Simulation summary

Y2TiCu6 [P6/mmm] was studied in DFT (r2SCAN), where its formation energy per atom equals -0.07 eV atom⁻¹.
Within hybrid DFT (HSE06), LiTaF6 [P42/mcm] is found to have a Debye temperature derived from elastic moduli of 173.5 K.
CoPdNi3 [Imm2] (+2.4% uniaxial strain along [001]) was studied in DFT (PBEsol), where its a equals 2.543 Å, its b-axis lattice constant equals 3.450 Å, its lattice constant c equals 12.99 Å, its volumetric mass density equals 9.945 g/cc, its mean NN distance equals 2.456 Å and its shortest Co–neighbor distance in the first coordination shell equals 2.420 Å.
Within DFT (PBEsol), Mg4AuCu2Al [C2/m] is found to have a mean atomic volume of 16.6 Å³ per atom.
ZrSnSSe3 [Cm] (-0.8% biaxial strain in the (100) plane) was studied in HISS (remark: doubtful), where its calculated E_g^dir equals 1.048 eV.
Within DFT (LDA), In2GaAl5N8 [Cm] is found to have a formation energy per atom of -1.20 eV atom⁻¹.
Within HISS, GdAg2In [P4/mmm] (P4/mmm order with 33% unlike pairs) is found to have an electronic density of states near the Fermi level (within about 0.4 eV) of 0.351 states/eV per atom, a spin polarization near E_F of 12.24 % and a maximum local spin moment of 7.141 μB.
BaMnAl6 [P4/mmm] was studied in DFT (r2SCAN), where its electronic density of states near the Fermi level (within about 0.2 eV) equals 0.450 states/eV per atom, its spin polarization near E_F equals -40.78 %, its shear modulus (VRH average) equals 23.62 GPa, its Young's modulus (Voigt–Reuss–Hill average) equals 62.76 GPa, its c11 equals 113.7 GPa and its c12 equals 13.13 GPa.
BiPOS2 [P4/nmm] (at 1 GPa) was studied in r2SCAN+D3(BJ), where its mean atomic volume equals 17.8 Å³ per atom.
Within hybrid DFT (HSE06), BaCaRuGaO6 [F-43m] (remark: not the ground state) is found to have a volumetric mass density of 6.158 g/cc, a mean NN distance of 2.106 Å, an a of 7.825 Å and an average of the 6 shortest interatomic distances from the Ga site of 1.977 Å.
Within DFT (r2SCAN), Mn6Zn7 [R-3m] (remark: not the ground state) is found to have a c13 of 55.16 GPa, a c33 of 175.6 GPa, a c44 of 43.41 GPa, a maximum local spin moment of 4.136 μB, a Poisson's ratio (Voigt–Reuss–Hill average) of 0.275 and a polycrystalline longitudinal sound velocity of 4.767 km/s.
Within DFT (LDA), Zr3AlO [Cmcm] (+1.5% biaxial strain in the (001) plane) is found to have a calculated bandgap energy of 0.00 eV.
Within r2SCAN+D3(BJ), C6H10INO2 [P-1] is found to have a distance from nitrogen to the furthest atom in its first coordination sphere of 1.021 Å.
ReCo2Si [Fm-3m] (on the lattice of MnCo2Si) was studied in DFT (r2SCAN), where its calculated bandgap energy equals 0.00 eV.
gamma-tellurium dioxide (+1% uniaxial strain along [001]) was studied in DFT (r2SCAN), where its CBM effective mass equals 0.67 m0.
Within r2SCAN+D3(BJ), C2H4N2Se2 [P2_1/c] is found to have an average distance from the Se site to its first coordination shell of 1.802 Å.
NpNi2Si2 [I4/mmm] (+1.5% biaxial strain in the (110) plane) was studied in AM05, where its net magnetization equals 0.35 μB/atom.
A two-dimensional structure of chromium(III) oxychloride (+1% uniaxial strain in its plane, at right angles to a shortest lattice vector) was studied in PET-OMat-S (machine-learned potential), where its strain energy per atom equals 1.080 meV/atom and its uniaxial stress (tension positive) equals 1.575 N/m.
Within hybrid DFT (HSE06), Y4Sb3Bi [Fmmm] is found to have a calculated bandgap energy of 0.00 eV.
Hg2CuTi-type Mn2CoGe (-1.5% biaxial strain in the (001) plane) was studied in DFT (PBEsol), where its mean atomic volume equals 11.2 Å³ per atom.
Within DFT (PBEsol), B2 IrAl is found to have an electronic density of states near the Fermi level (within about 0.2 eV) of 0.321 states/eV per atom.
Within DFT (PBEsol), Cd2ZnS2Se [P3m1] is found to have an a of 4.048 Å, a lattice constant c of 10.07 Å, a volumetric mass density of 5.035 g/cc, a mean NN distance of 2.462 Å, a shortest Zn–neighbor distance in the first coordination shell of 2.423 Å and a distance from zinc to the furthest atom in its first coordination sphere of 2.431 Å.
Hf2PtSe3Te3 [Cm] was studied in HSE06+D3, where its a equals 14.64 Å, its b-axis lattice constant equals 3.849 Å, its lattice constant c equals 8.909 Å, its volumetric mass density equals 8.137 g/cc, its mean NN distance equals 2.634 Å and its interaxial angle β in the conventional cell equals 107.7 degrees.
WRu3IrSi5 [P4mm] was studied in DFT (r2SCAN), where its electronic density of states near the Fermi level (within about 0.2 eV) equals 0.414 states/eV per atom.
Within rSCAN, SrCu4P3 [P4/mmm] is found to have an electronic density of states near the Fermi level (within about 0.2 eV) of 0.279 states/eV per atom.
Within PET-OMat-S (machine-learned potential), LaFe2Si [P6_3/mmc] (remark: without LO-TO splitting) is found to have a top zone-centre optical mode of 402 1/cm.
NiCd8 [I4/mmm] was studied in MACE-MPA-0 (machine-learned potential), where its mean atomic volume equals 20.4 Å³ per atom.
Within BLYP, CsKZn2Bi2 [P-3m1] is found to have a formation energy per atom of -0.44 eV atom⁻¹.
SrAlBi2 [P4/mmm] was studied in PET-OMAD-S (machine-learned potential), where its wavenumber of the lowest-lying optical phonon at the Brillouin zone centre (negative if imaginary) equals -25.38 1/cm.
When unstrained TiPt3 (Pm-3m) is measured, the volume is 14.80 Å³/atom (diffraction). Within MEAM (force field), L12 TiPt3 [Pm-3m] (-3% uniaxial strain along [110]) is found to have a mean atomic volume of 15.2 Å³ per atom.
RbKSrCr2O8 [R3m] was studied in hybrid DFT (HSE06), where its mean atomic volume equals 15.8 Å³ per atom.
Rh4CuAl5 [P4/mmm] (-1.2% biaxial strain in the (001) plane) was studied in PET-OMat-S (machine-learned potential), where its mean atomic volume equals 13.4 Å³ per atom.